MgRuCuZn (space group Pmmm), (001) plane strained biaxially by +2.4% | DFT-LDA | mean atomic volume: 13.5 Å³/atom
LiBaCoH$_{6}$ (space group F$\bar{4}$3m) | WC | mean atomic volume: 11.2 Å³/atom
CdSc2SnO6 (space group R3), +1% uniaxial strain along [0001] | r2SCAN meta-GGA | mean atomic volume: 12.5 Å³/atom
Sr$_{2}$ScTaO$_{6}$ (space group P4/mmm), +1% [001] uniaxial strain | r2SCAN meta-GGA | mean atomic volume: 13.5 Å³/atom
MgMn$_{3}$Se$_{2}$Te$_{2}$ (space group P3m1) | PET-OMat-S (machine-learned potential) | mean atomic volume: 29.6 Å³/atom
Hg$_{2}$Zn$_{3}$Se$_{4}$Te (space group Imm2) | GGA-PBEsol | mean atomic volume: 26.0 Å³/atom
BaCu$_{2}$O$_{2}$ (space group I4$_{1}$/amd) | r2SCAN meta-GGA | mean atomic volume: 16.5 Å³/atom; vs experiment: volume = 16.48 Å³/atom (diffraction)
SrCaPt6Ga4 (space group P6/mmm) | r2SCAN-L | mean atomic volume: 18.4 Å³/atom